Calculated properties

cubic boron phosphide, +1.2% (110) biaxial strain | GFN1-xTB (tight binding) | strain-induced change in total energy 4.208 meV/atom | average in-plane stress (σxx + σyy)/2 (tensile > 0) 4.601 GPa
RuO2 (Pa-3), at 3 GPa | GFN1-xTB (tight binding) | atomic volume 9.6 Å³ per atom; vs experiment: RuO2 (P42/mnm) at ambient pressure: volume = 10.46 Å³/atom (diffraction)
ordered HgS0.5Se0.5 (P3m1), -3% (0001) biaxial strain | r²SCAN | atomic volume 27.0 Å³ per atom
MnSnW (P63/mmc) | GGA-PBE (remark: doubtful: it includes the strain energy of another functional's geometry) | formation energy 0.70 eV atom⁻¹
CrTe4V (P2/m) | rev-vdW-DF2 | cell length a 6.199 Å | cell length b 3.720 Å | lattice parameter c 6.566 Å | mass density 6.726 g cm⁻³ | average nearest-neighbor distance ⟨dNN⟩ 2.691 Å | lattice angle β of the conventional cell 90.35 degrees
SnSi3C2Ge2 (P3m1), +2% biaxial strain in the (0001) plane, other dimensions held | GFN1-xTB (tight binding) | N(E) within ~0.4 eV of EF 0.112 states/eV per atom | strain-induced change in total energy 9.488 meV/atom | average in-plane stress (σxx + σyy)/2 (tensile > 0) 4.164 GPa
Ge2Si (I-4m2), -2% (110) biaxial strain | r²SCAN | lowest Γ-point phonon frequency excluding acoustic modes (imaginary reported as negative) 85.62 cm^-1
Sn2CGe (Pmm2) | GGA-PBEsol (remark: without LO-TO splitting) | top zone-centre optical mode 611 cm^-1
ZnTe (zinc telluride), +2% (111) biaxial strain | GLLB-SC | theoretical energy band gap 1.45 eV; vs experiment: unstrained ZnTe (F-43m): band gap = 2.2 eV (approximate)
BiGaMn2O5 (P63/mmc) | PBE+U | highest spin moment of any atom 4.600 μ_B
Cr2NbSi6 (C222), -2% (001) biaxial strain | LDA | N(E) within ~0.2 eV of EF 0.473 states/eV per atom
BGaSc3 (Pm-3m), at a pressure of 6 GPa | r²SCAN | N(E) within ~0.2 eV of EF 0.984 states/eV per atom